First-principles data

At the PBEsol level, NiSe2 (Pa-3) (-1.5% biaxial strain in the (111) plane) shows a density of states within about 0.4 eV of the Fermi level of 0.584 states/eV per atom, an energy relative to the unstrained cell of 4.419 meV/atom and a mean in-plane stress, positive in tension of -2.878 GPa.
According to PBE+D3(BJ), Mo3 Nb1 S4 Se4 (P3m1) (+4.5% biaxial strain in the (0001) plane) has a density of states within about 0.4 eV of the Fermi level of 0.252 states/eV per atom, an energy relative to the unstrained cell of 50.65 meV/atom and a mean in-plane stress, positive in tension of 9.135 GPa.
At the PET-OMAD-S (machine-learned potential) level, TaNbW2Si8 (Cmm2) (Cmm2 order with 25% unlike pairs) shows an energy relative to the Cmm2 order with 50% unlike pairs of 3.807 meV/atom.
At the PBE level, ferroelectric orthorhombic zirconium dioxide (-3% uniaxial strain along [010]) shows a volume of 11.5 Å³ per atom. Experimentally, unstrained ZrO2 (Pca21) has a volume of 11.28 Å³/atom (diffraction).
At the PBEsol level, Cs1 Ga1 Te2 (C2/c) (-2% biaxial strain in the (010) plane) (remark: doubtful) shows a hole mass (harmonic mean over directions) of 0.769 m_e.
According to PET-OMat-S (machine-learned potential), Ni3In2Sb2 (C2/m) (+3% biaxial strain in the (001) plane) has a volume of 19.1 Å³ per atom.
At the PBEsol level, chalcopyrite cadmium tin arsenide shows a bulk modulus of 55 GPa.
According to r2SCAN+rVV10, Ba4Ti3O10 (Cmce) has a calculated band gap of 2.34 eV.